Calculated properties

CeCoGe3 (Fmm2)
functional: r2SCAN+rVV10
average volume per atom: 18 Å³/atom
experiment: CeCoGe3 (I4mm): volume 18.34 Å³/atom (diffraction)

BaMgO₂ (#129)
functional: GGA-PBEsol
average volume per atom: 15 Å³/atom

La₂ZnGa (#123)
functional: PET-OMat-S (machine-learned potential)
average volume per atom: 27 Å³/atom

CrZnAl₂ (#119)
functional: HISS
remark: doubtful: a missing or small moment may come from starting with too little spin, or none
average volume per atom: 13 Å³/atom

delafossite CuAlO₂ (#166), +0.8% [112̄0] uniaxial strain
functional: r2SCAN+D4
average volume per atom: 10 Å³/atom
experiment: unstrained CuAlO2 (R-3m): volume 10.04 Å³/atom (diffraction)

MgCd2S2Se (I-4m2)
functional: LDA
average volume per atom: 24 Å³/atom

SrMn₂As₂ (#139), under 0.5 GPa pressure
functional: r2SCAN+rVV10
average volume per atom: 21 Å³/atom

zircon-type LuPO4 (I41/amd)
functional: PET-MAD-S 1.6+D3(BJ) (machine-learned potential)
average volume per atom: 11 Å³/atom
experiment: volume 11.40 Å³/atom (diffraction)

Be2Hg2STe3 (Pmm2)
functional: PET-OMAD-S+D3(BJ) (machine-learned potential)
average volume per atom: 25 Å³/atom

CoAl₄As₄Se (#160)
functional: r²SCAN
average volume per atom: 23 Å³/atom

Mg₃NSb (#221), under 5 GPa pressure
functional: LDA
average volume per atom: 15 Å³/atom

CeAgGe (#186)
functional: GAM
remark: doubtful: it relaxed to a cell whose proportions differ from the given one's by over 8%
average volume per atom: 24 Å³/atom
experiment: volume 22.98 Å³/atom (diffraction)